Computed values

Task: estimate the revTPSS result for NaCl-type GaTe (uniaxial strain ε = -3% along [111]).
Answer: volume 24.4 Å3/atom
When unstrained GaTe (C2/m) is measured, the volume is 29.94 Å³/atom (diffraction).

Q: What does DFT (PBEsol) give for Mg2CdZnO4 (P3m1)?
A: The volume is 12.9 Å3/atom.

Task: estimate the r2SCAN meta-GGA result for cubic BInTa3 (Pm-3m).
Answer: E_form -0.01 eV/atom

Task: estimate the HSE06+D3 result for rhombohedral As2S6Ti (R3) (ε_biax = -1.5% in the (0001) plane).
Answer: calculated Eg^dir 2.252 eV, strain-induced change in total energy 3.517 meV/atom and average in-plane stress (σxx + σyy)/2 (tensile > 0) -1.326 GPa

Task: estimate the r2SCAN meta-GGA result for monoclinic Br2Cl2CsOTa (C2) (remark: doubtful).
Answer: directionally averaged hole effective mass (harmonic mean) 1.458 m0

Q: What does DFT (PBEsol) give for HgMg2S2Se (R3m) (remark: doubtful)?
A: The static dielectric constant κ is 10.8.

Task: estimate the HISS result for L12 Fe3Ga (Pm-3m).
Answer: magnetic moment 2.12 μ_B/atom

Q: What does r2SCAN meta-GGA give for Ti2MoAu (Fm-3m) (remark: without LO-TO splitting)?
A: The highest Γ-point phonon frequency is 238 1/cm.

Q: What does HSE06 hybrid DFT give for triclinic ordered Zn0.5Cd0.5SnP1.5As0.5 (P1) (ε_biax = -1% in the (001) plane)?
A: The longest Cd bond length in the first coordination shell is 2.628 angstrom and the εzz (z normal to the (001) plane) is 1.020 %.

Q: What does MN12-L give for LaTeF (P63/mmc)?
A: The directionally averaged hole effective mass (harmonic mean) is 0.456 m0.

Task: estimate the r2SCAN meta-GGA result for orthorhombic ordered Si0.5Ge0.25Sn0.25 (Fmm2) (+1.5% [001] uniaxial strain, lateral dimensions fixed).
Answer: strain-induced change in total energy 1.946 meV/atom and uniaxial stress (tension positive) 1.740 GPa

Q: What does HSE06 hybrid DFT give for wurtzite BP (ε_biax = -1% in the (0001) plane)?
A: The calculated VBM–CBM gap is 1.65 eV.
Measurements on unstrained BP (F-43m) find a band gap of 2.0 eV (298 K).

Q: What does SevenNet-l3i5 (machine-learned potential) give for Al3GaGeO8 (Cm)?
A: The arithmetic mean of the Voigt and Reuss shear moduli is 84.62 GPa, the E_Hill is 216.5 GPa, the highest Γ-point phonon frequency of the simulation cell is 847.6 1/cm, the enthalpy of mixing ΔH_mix from the C2/m end members Ga4GeO8 and Al4GeO8 is 9.803 meV/atom, the Hill-averaged Poisson ratio is 0.279 and the polycrystalline longitudinal sound velocity is 8.061 km/s.

Task: estimate the r2SCAN meta-GGA result for tetragonal CuNb2 (I4/mcm).
Answer: volume 16.0 Å3/atom

Q: What does DFT (PBEsol) give for monoclinic ClNaO2 (C2/c) (uniaxial strain ε = +1% along [001])?
A: The strain-induced change in total energy is 0.210 meV/atom and the uniaxial stress (tension positive) is 0.446 GPa.

Q: What does r2SCAN meta-GGA give for trigonal CNTa2Zr2 (P3m1)?
A: The calculated density is 10.53 g/cm³, the average nearest-neighbor distance ⟨dNN⟩ is 2.221 angstrom, the lattice parameter along the a axis is 3.180 angstrom, the c is 10.27 angstrom and the average of the 3 shortest interatomic distances from the Zr site is 2.298 angstrom.

Q: What does SevenNet-0 (machine-learned potential) give for C40 Ge2Ta (at a pressure of 10 GPa) (remark: without LO-TO splitting)?
A: The highest Γ-point phonon frequency is 234 1/cm.

Q: What does DFT (PBEsol) give for CsAuF6 (R-3m)?
A: The wavenumber of the lowest-lying optical phonon at the Brillouin zone centre (negative if imaginary) is -28.13 1/cm.

Task: estimate the r2SCAN meta-GGA result for tetragonal ordered Ga0.2Al0.8As (I-4m2).
Answer: E_form -0.60 eV/atom

Q: What does r2SCAN meta-GGA give for GaAl5N4P2 (P3m1)?
A: The wavenumber of the lowest-lying optical phonon at the Brillouin zone centre (negative if imaginary) is 68.96 1/cm.

Q: What does DFT-LDA give for monoclinic AlBeInS2Se2 (C2)?
A: The volume is 21.4 Å3/atom.

Q: What does DFT (PBEsol) give for trigonal C3HfZr2 (P3m1) (+1.6% biaxial strain parallel to (0001), zero out-of-plane strain)?
A: The wavenumber of the lowest-lying optical phonon at the Brillouin zone centre (negative if imaginary) is 77.14 1/cm.

Q: What does r2SCAN meta-GGA give for orthorhombic CdO3Sr2 (Imm2) (+2.4% biaxial strain parallel to (001), zero out-of-plane strain)?
A: The calculated Eg^dir is 2.007 eV.

Q: What does DFT (PBEsol) give for cubic AgAsCaSr (F-43m)?
A: The volume is 25.1 Å3/atom.